First-principles data

Na3Ba7Pt2 (space group Cmmm) by r2SCAN meta-GGA => volume 51 Å³ per atom
Pd5GaP (space group P4/mmm) by r2SCAN meta-GGA => volume 15 Å³ per atom
CePd5Al2 (space group I4/mmm) by r2SCAN meta-GGA => volume 16 Å³ per atom
ordered Ba0.5Ca0.5Ga2O4 (space group Imm2) by r2SCAN meta-GGA => volume 14 Å³ per atom [measured: volume 14.01 Å³/atom (293 K, diffraction)]
NaPd6Sn4 (space group P-6m2) by r2SCAN meta-GGA => volume 19 Å³ per atom
PbFCl-type praseodymium oxychloride by r2SCAN+rVV10 => volume 19 Å³ per atom [measured: volume 18.63 Å³/atom (diffraction)]
Zr2CAs (space group P63/mmc) by r2SCAN meta-GGA => volume 17 Å³ per atom
Ti2SnO6 (space group P-31m) by r2SCAN meta-GGA => volume 11 Å³ per atom
Ag2CrF8 (space group P21/c) by r2SCAN meta-GGA => volume 15 Å³ per atom
La2WN3 (space group C2/m) by r2SCAN meta-GGA => volume 16 Å³ per atom
PrCoSbH (space group P4/nmm) by r2SCAN meta-GGA => volume 17 Å³ per atom
Zr4Cu2N (space group Fd-3m) by HSE06 hybrid DFT => volume 17 Å³ per atom
Bi3GaNb12O36 (space group Cm) by r2SCANh => volume 13 Å³ per atom
TiVO3 (space group R-3) by r2SCAN+U => volume 10 Å³ per atom
Y30Sn6Te30S (space group P1), no spin by r2SCAN+rVV10 => volume 31 Å³ per atom
zinc-blende gallium antimonide (space group F-43m), spin-restricted by r2SCAN+rVV10 => volume 28 Å³ per atom
GdZrP (space group I4/mmm) by r2SCAN meta-GGA => volume 21 Å³ per atom
ordered Ba0.25Sr0.75TiO3 (space group P4/mmm) by r2SCAN meta-GGA => volume 12 Å³ per atom
Ta4Cr3 (space group P6/mmm) by r2SCAN meta-GGA => volume 15 Å³ per atom
LiTeBr4 (space group Cccm), spin-restricted by r2SCAN+rVV10 => volume 29 Å³ per atom
Ba3La2O6 (space group P-3m1) by r2SCAN meta-GGA => volume 19 Å³ per atom
SrAu2SnS4 (space group C2221) by r2SCAN meta-GGA => volume 25 Å³ per atom
PrNiRh (space group Imma) by r2SCAN meta-GGA => volume 17 Å³ per atom
rhombohedral Bi2Te3 (space group R-3m) by r2SCAN+rVV10 => volume 35 Å³ per atom [measured: volume 33.95 Å³/atom (diffraction)]
MnB4 (manganese tetraboride) (space group P21/c), spin-restricted by r2SCAN meta-GGA => volume 7 Å³ per atom [measured: MnB4 (C2/m): volume 7.33 Å³/atom (diffraction)]
CeIrSi2 (space group Cmcm) by r2SCAN meta-GGA => volume 19 Å³ per atom
orthorhombic zinc germanium nitride by r2SCAN meta-GGA => volume 11 Å³ per atom [measured: volume 11.40 Å³/atom (diffraction)]
BaPtZn (space group Pnma) by r2SCAN meta-GGA => volume 26 Å³ per atom
TiAl (titanium aluminide) (space group R-3m) by r2SCAN meta-GGA => volume 17 Å³ per atom
Sr2Sc2Sn2O (space group I4/mmm) by vdW-DF3-opt2 => volume 25 Å³ per atom
Sr7Al12ReO24Se2 (space group R3m) by r2SCAN meta-GGA => volume 17 Å³ per atom
BaAu2Bi2 (space group P21/m) by r2SCAN+rVV10 => volume 28 Å³ per atom